Simulation summary

With DFT-HSE06, we obtain for monoclinic In<sub>2</sub>Ga<sub>2</sub>AsP<sub>2</sub>Sb (space group P2) (1.5 GPa) a theoretical minimum vertical band gap of 0.686 eV. Calculations on InAlPAs (space group Pmm2) with evGW0@r²SCAN yield a theoretical minimum vertical band gap of 1.741 eV. With DD-RSH-CAM, we obtain for Sr2ScBiO6 (space group R-3) a theoretical minimum vertical band gap of 5.089 eV. Calculations on monoclinic SnHf<sub>2</sub>S<sub>2</sub>Se<sub>4</sub> (space group C2) with mTASK yield a theoretical minimum vertical band gap of 1.436 eV. With HSE12s, we obtain for In3AlP2As2 (space group Pmm2) a theoretical minimum vertical band gap of 1.364 eV. Calculations on rhombohedral LaC<sub>3</sub>O<sub>6</sub>H<sub>3</sub> (space group R3m) with DD-RSH-CAM yield a theoretical minimum vertical band gap of 8.734 eV. With GW (G0W0 from HSE06), we obtain for wolframite-type GaTaO4 (space group P2/c) a theoretical minimum vertical band gap of 6.003 eV. With HSE06+D3, we obtain for Zn3Ga3Te2SeI3 (space group P31m) a theoretical minimum vertical band gap of 1.921 eV. Calculations on hexagonal molybdenum nitride (MoN<sub>2</sub>) (space group P6<sub>3</sub>/mmc) (15 GPa) with WC yield a theoretical minimum vertical band gap of 1.352 eV. Calculations on tetragonal TlK<sub>4</sub>CuO<sub>2</sub>S (space group P4/mmm) with GW (G0W0 from PBEsol) yield a theoretical minimum vertical band gap of 2.331 eV. With DFT-HSE06, we obtain for wurtzite InAs (space group P63mc) (-1.5% biaxial strain in the (0001) plane) a theoretical minimum vertical band gap of 0.494 eV. In experiments on InAs (wurtzite, P63mc), the band gap is 0.44 eV (nanostructure, 300 K, polarized photocurrent spectroscopy). With r²SCAN0, we obtain for rhombohedral Cs<sub>2</sub>Ge<sub>2</sub>O<sub>3</sub> (space group R-3m) (in the unit cell of Cs<sub>2</sub>Sn<sub>2</sub>O<sub>3</sub>) a theoretical minimum vertical band gap of 2.111 eV. With DFT-HSE06, we obtain for rhombohedral Cd<sub>2</sub>Hg<sub>2</sub>SeTe<sub>3</sub> (space group R3m) a theoretical minimum vertical band gap of 0.217 eV. With DFT-HSE06, we obtain for orthorhombic Al<sub>4</sub>As<sub>3</sub>Bi (space group Amm2) a theoretical minimum vertical band gap of 0.869 eV. Calculations on tetragonal gold aluminum selenide (AuAlSe<sub>2</sub>) (space group P4<sub>2</sub>/m) with HLE16 yield a theoretical minimum vertical band gap of 4.062 eV. Calculations on tetragonal K<sub>4</sub>IClBr<sub>2</sub> (space group I-4) ((001) plane strained biaxially by +2.25%, remaining dimensions unchanged) with DFT-HSE06 yield a theoretical minimum vertical band gap of 4.900 eV. With HSE12s+SOC, we obtain for α-MoO<sub>3</sub> (in the unit cell of TeO<sub>3</sub>) a theoretical minimum vertical band gap of 1.921 eV. Experimentally, MoO3 (orthorhombic alpha-MoO3, Pnma) has a smallest direct gap of 3.2 eV (nanostructure, diffuse reflectance spectroscopy). Calculations on tetragonal silver magnesium gallium oxide (AgMg<sub>2</sub>GaO<sub>4</sub>) (space group I-42m) with r²SCAN50+SOC yield a theoretical minimum vertical band gap of 6.139 eV. With DFT-HSE06, we obtain for tetragonal Sr<sub>2</sub>GeO<sub>4</sub> (space group I4/mmm) (biaxial ε<sub>∥</sub> = +0.5%, (001) plane) a theoretical minimum vertical band gap of 4.911 eV. With rev-vdW-DF2, we obtain for orthorhombic GaB<sub>3</sub>N<sub>2</sub>P<sub>2</sub> (space group Imm2) a theoretical minimum vertical band gap of 1.155 eV. With DFT-HSE06, we obtain for tetragonal cadmium zinc tin antimonide (CdZnSn<sub>2</sub>Sb<sub>4</sub>) (space group I-4) (4.5 GPa) a theoretical minimum vertical band gap of 0.706 eV. Calculations on B3 BeS with QSGW yield a theoretical minimum vertical band gap of 7.857 eV. With HSE06@PBE, we obtain for double perovskite Ba<sub>2</sub>ZnMoO<sub>6</sub> a theoretical minimum vertical band gap of 4.215 eV. Calculations on hexagonal yttrium silver oxide (YAgO<sub>2</sub>) (space group P6<sub>3</sub>/mmc) (12 GPa) with WC yield a theoretical minimum vertical band gap of 3.010 eV. With DFT-HSE06, we obtain for monoclinic Li<sub>2</sub>In<sub>2</sub>S<sub>3</sub>Se (space group C2) a theoretical minimum vertical band gap of 3.050 eV. With DFT-HSE06, we obtain for MgHgS2 (space group R-3m) a theoretical minimum vertical band gap of 3.133 eV and a directional harmonic mean hole mass ⟨1/m<sub>h</sub>*⟩⁻¹ of 0.933 m₀. Calculations on rhombohedral Al<sub>5</sub>As<sub>2</sub>Bi<sub>3</sub> (space group R3m) with DFT-HSE06 yield a theoretical minimum vertical band gap of 0.316 eV and a directional harmonic mean hole mass ⟨1/m<sub>h</sub>*⟩⁻¹ of 0.100 m₀. With DFT-HSE06, we obtain for orthorhombic GaAlBSb<sub>3</sub> (space group Imm2) a theoretical minimum vertical band gap of 0.620 eV. Calculations on rhombohedral Sn<sub>3</sub>GeO<sub>8</sub> (space group R-3) with DFT-HSE06 yield a theoretical minimum vertical band gap of 2.728 eV. With N12, we obtain for chalcopyrite CdSiP<sub>2</sub> a theoretical minimum vertical band gap of 1.526 eV. When it is measured, the smallest direct gap is 2.71 eV (300 K, reflectance spectra). Calculations on cubic AlB<sub>3</sub>N<sub>4</sub> (space group P-43m) with TASK yield a theoretical minimum vertical band gap of 4.727 eV. Calculations on orthorhombic AlSbO<sub>4</sub> (space group Cmcm) with evGW0@r²SCAN yield a theoretical minimum vertical band gap of 4.021 eV.